DFT results

[r2SCAN] Ir4AgCu in Amm2, -2.4% uniaxial strain along [010]: volume = 14 Å³ per atom
[DD-RSH-CAM] semseyite (Pb₉Sb₈S₂₁), +3.38% shear, axes [100] and [010]: calculated Eg^dir = 2.256 eV [observed: unstrained Pb9Sb8S21 (C2/c): band gap = 1.5 eV (powder, diffuse reflectance absorption edge)]
[LDA] Na3In3Ga2N6 in P-6: enthalpy of formation = -0.2 eV per atom
[HSE06] BaSr2Sc4O9 in R-3m: calculated electronic band gap = 4.1 eV
[PET-OMAD-S+D3(BJ) (machine-learned potential)] matlockite-type BiOBr, -4.5% biaxial strain parallel to (001) (remark: doubtful: it relaxed to a cell whose proportions differ from the given one's by over 8%): volume = 19 Å³ per atom [observed: unstrained BiOBr (P4/nmm): volume = 20.64 Å³/atom (diffraction)]
[HSE06] Pd₄Ag₂Au in Immm, no. 71: mean density of states in a window of roughly ±0.2 eV centred on EF = 0.391 states/eV per atom
[r2SCAN] ordered PbZn₀.₅Hg₀.₅Te₂ in P2/m, no. 10, at 4.5 gigapascals: maximum first-shell bond length around mercury = 2.992 Å, volume strain εV = -7.603 %
[PET-OMat-S (machine-learned potential)] Hf₅SnSi₂ in I4/mcm, no. 140 (remark: without LO-TO splitting): highest Γ-point phonon frequency = 340 1/cm